Computed values

Compound	Space group	Case	Theory	Remark	Result	expt.
TiRh4Zn2Al	P4/mmm	-	GGA-PBEsol	-	density of states within about 0.2 eV of the Fermi level 0.219 states/eV per atom; shear modulus (Hill average) 97.43 GPa; Young's modulus (Hill average) 253.6 GPa; elastic constant C11 350.4 GPa; elastic constant C12 121.4 GPa; elastic constant C13 165.8 GPa	-
rhombohedral LiLuC₂O₆	#148	uniaxial strain ∥ [0001]: +1.6%	r2SCAN meta-GGA	-	energy relative to the unstrained cell 0.696 meV/atom; uniaxial stress, positive in tension 1.337 GPa	-
rhombohedral Mn₅Fe₃	#155	-	GGA-PBEsol	-	bulk modulus 192 GPa	-
orthorhombic HfPt₅	#65	-	MACE-MPA-0 (machine-learned potential)	-	formation energy -0.76 eV/atom	-
tetragonal AlB₂N₂P	#119	uniaxial strain ∥ [110]: -3%	sX-LDA	-	calculated smallest direct gap 1.812 eV	-
orthorhombic ZnSnPAs	#24	-	PET-MAD-S 1.6 (machine-learned potential)	-	volume 24.0 Å³/atom	-
Mo2IrSi3	P4/mmm	-	r2SCAN meta-GGA	-	formation energy -0.20 eV/atom	-
alpha-ZrNCl	-	-	r²SCAN+D3(BJ)	without LO-TO splitting	highest zone-center phonon 661 cm-1	ZrNCl (R-3m): highest zone-centre phonon = 605 cm⁻¹ (Raman scattering)